crystal  space group  system  method  remark  result  measured
PtPd  -  (101) film, about 14 Å thick ({111} on the underlying cubic axes), with Au for the outermost Pt  GGA-PBE  -  DOS within ~0.2 eV of EF 1.650 states/eV per atom  -
rhombohedral HgZn4S5  R3m  -  SevenNet-0 (machine-learned potential)  -  bulk modulus 65 GPa  -
Co2GeSi  P21  (001) surface, 17.9 Å film  GGA-PBEsol  -  WF 4.60 eV  -
rhombohedral Sb2SeTe2  R3m  two-dimensional (2D) nanosheet, 3-layer-thick film  PBE+D3(BJ)  doubtful  conduction band minimum below the vacuum level 5.11 eV  -
trigonal Ga2TeSe  P-3m1  -  DFT-LDA  doubtful: the gap is so narrow that the bands may be inverted  directionally averaged hole effective mass (harmonic mean) 0.074 m0  -
monoclinic SnPBr  Cm  -  rev-vdW-DF2  doubtful  directionally averaged hole effective mass (harmonic mean) 0.314 m0  -
tetragonal SrPtGe3  I4mm  Ca_{Sr} center, with 20% calcium  GGA-PBE  -  DOS within ~0.4 eV of EF 0.317 states/eV per atom  -
δ-GaSe  P63mc  two-dimensional (2D) nanosheet, 2-layer-thick film  vdW-DF2  -  ionisation energy 5.60 eV  GaSe (P-6m2): ionisation energy = 5.4 eV (ultraviolet photoemission in ultrahigh vacuum)
monoclinic InGa2Al2AsSb4  C2  -  PET-OMAD-S (machine-learned potential)  -  G_VRH 25.70 GPa; E_VRH 65.85 GPa; max. Γ phonon freq. (computed cell) 328.1 cm⁻¹; ΔH_mix relative to Ga3Al2AsSb4 (Imm2) and In3Al2AsSb4 (Imm2) 4.702 meV per atom; Poisson's ratio (Voigt–Reuss–Hill average) 0.281; estimated Vickers hardness (empirical correlation) 3.880 GPa  -
rhombohedral CoPtPd4Ni2  R3m  -  EAM (force field)  doubtful: the cell and its end members may not have kept one structure  ΔH_mix relative to CoPd2Ni (R3m) and PtPd2Ni (R3m) -3.920 meV per atom  -
cubic Rb2MgZnH6  Fm-3m  -  GGA-PBE  doubtful: it includes the strain energy of another functional's geometry  formation energy -0.10 eV per atom  -
orthorhombic Ti2Nb2CoRu3  Fmmm  -  GGA-PBE  doubtful: it includes the strain energy of another functional's geometry  ΔH_mix relative to TiNbRu2 (P4/mmm) and TiNbCo2 (P4/mmm) -5.709 meV per atom  -
orthorhombic Mn2Fe3  Fmmm  -  r²SCAN  -  magnetic moment per atom 1.75 μB per atom  -
monoclinic Mg2Zn2SiGeS8  C2/m  Sb_{Ge} center, 1 in every 4 substituted  HSE  doubtful  net spin magnetization integrated over the cell 1 μ_B  -
monoclinic Sc5AlN6  C2/m  In_{Sc} center (site 1 of 3), 1 in every 10 substituted  PBE0  -  computed largest energy gap near the Fermi level 2.356 eV; computed electronic gap between occupied and empty levels 2.356 eV  -
tetragonal MoNi  P4/mmm  W_{Mo} center, 12.5% W doping, +1.6% biaxial strain in the (001) plane  GGA-PBEsol  -  DOS within ~0.4 eV of EF 1.003 states/eV per atom  -